{"compound": "CrZrSbO6", "space_group": "P42nm", "method": "r2SCAN+U", "V/N [A^3/atom]": 11.5}
{"compound": "Sc2CS", "space_group": "P63/mmc", "method": "DFT-r2SCAN", "V/N [A^3/atom]": 15.3}
{"compound": "Zn3Zr2O7", "space_group": "Cmc21", "method": "DFT-r2SCAN", "V/N [A^3/atom]": 11.5}
{"compound": "ScInTe3", "space_group": "R3m", "method": "r2SCAN+rVV10", "V/N [A^3/atom]": 33.0}
{"compound": "KAg3In2", "space_group": "Cmcm", "method": "DFT-r2SCAN", "V/N [A^3/atom]": 25.7}
{"compound": "Sr2Ti6O13", "space_group": "C2/m", "measured": "volume 12.38 Å³/atom (diffraction)", "method": "r2SCAN+U", "V/N [A^3/atom]": 12.4}
{"compound": "CaTe3O8", "space_group": "P42/m", "measured": "CaTe3O8 (C2/c): volume 13.37 Å³/atom (diffraction)", "method": "r2SCAN+rVV10", "V/N [A^3/atom]": 12.6}
{"compound": "CuPt-ordered Ga0.5Al0.5As", "method": "r2SCAN+rVV10", "V/N [A^3/atom]": 22.6}
{"compound": "Y2GeO5", "space_group": "C2/c", "measured": "volume 14.09 Å³/atom (300 K, diffraction)", "method": "DFT-HSE06", "V/N [A^3/atom]": 14.2}
{"compound": "BiCoTeO6", "space_group": "P-31c", "method": "DFT-r2SCAN", "V/N [A^3/atom]": 12.4}
{"compound": "BiIn2Se4", "space_group": "Imma", "method": "r2SCAN+rVV10", "V/N [A^3/atom]": 29.2}
{"compound": "Cd11In", "space_group": "I41/amd", "method": "DFT-r2SCAN", "V/N [A^3/atom]": 23.3}
{"compound": "Sm2Fe15Al2N3", "space_group": "R-3m", "method": "DFT-r2SCAN", "V/N [A^3/atom]": 12.7}
{"compound": "CuRh2Te4", "space_group": "C2/m", "method": "DFT-r2SCAN", "V/N [A^3/atom]": 22.5}
{"compound": "hexagonal PtPb", "measured": "volume 21.49 Å³/atom (diffraction)", "method": "DFT-r2SCAN", "V/N [A^3/atom]": 22.3}
{"compound": "Na4Zn3S5", "space_group": "Pnma", "method": "DFT-r2SCAN", "V/N [A^3/atom]": 19.7}